Calculated properties

tetragonal In2 S2 Te1 [I41md, no. 109] was studied in HSE06, where its theoretical smallest valence-to-conduction band separation at the same k-point equals 2.50 eV. Within HSE06, hexagonal Rb1 Te2 Y1 [P63/mmc, no. 194] is found to have a theoretical smallest valence-to-conduction band separation at the same k-point of 2.92 eV. Within HSE06, tetragonal Bi4 H2 O1 Sr8 [I4/mmm, no. 139] is found to have a theoretical smallest valence-to-conduction band separation at the same k-point of 1.54 eV. Within HSE06, ZnIn2Te4 [I-4] is found to have a theoretical smallest valence-to-conduction band separation at the same k-point of 1.71 eV, a theoretical fundamental gap including spin–orbit effects of 1.41 eV, a calculated density of 5.55 g/cm^3 and a formation energy ΔE_cp relative to the most competing phases of -16 meV/atom. Experimentally, it has a smallest direct gap of 1.87 eV (reflectivity), a band gap of 1.4 eV (roughly, a direct gap, at an unstated temperature, by optical absorption) and a density of 5.83 g/cm³ (defect chalcopyrite). rhombohedral Bi3 O6 Sc1 [R-3, no. 148] was studied in HSE06, where its theoretical smallest valence-to-conduction band separation at the same k-point equals 3.62 eV. orthorhombic Cu1 Ge1 N1 O1 [Pmc21, no. 26] was studied in HSE06, where its theoretical smallest valence-to-conduction band separation at the same k-point equals 2.89 eV, its calculated density equals 5.12 g/cm^3 and its formation energy ΔE_cp relative to the most competing phases equals 67 meV/atom. Within HSE06, orthorhombic Ba1 In1 La1 O4 [Pca21, no. 29] is found to have a theoretical smallest valence-to-conduction band separation at the same k-point of 4.20 eV, a theoretical fundamental gap including spin–orbit effects of 4.20 eV, a calculated density of 6.61 g/cm^3 and a formation energy ΔE_cp relative to the most competing phases of 35 meV/atom. Within HSE06, triclinic N2 O1 Ti2 [P1, no. 1] is found to have a theoretical smallest valence-to-conduction band separation at the same k-point of 2.14 eV, a calculated density of 4.48 g/cm^3 and a formation energy ΔE_cp relative to the most competing phases of 69 meV/atom. CaPb2O3 [Pnma] was studied in HSE06, where its theoretical smallest valence-to-conduction band separation at the same k-point equals 2.94 eV. BaSn2P2 [R-3m] was studied in HSE06, where its theoretical smallest valence-to-conduction band separation at the same k-point equals 0.22 eV, its calculated density equals 5.19 g/cm^3 and its formation energy ΔE_cp relative to the most competing phases equals 31 meV/atom. tetragonal Mg1 S2 Zn1 [P-4m2, no. 115] was studied in HSE06, where its theoretical smallest valence-to-conduction band separation at the same k-point equals 3.81 eV. monoclinic Bi1 Ga1 S3 [P21/m, no. 11] was studied in HSE06, where its theoretical smallest valence-to-conduction band separation at the same k-point equals 2.45 eV.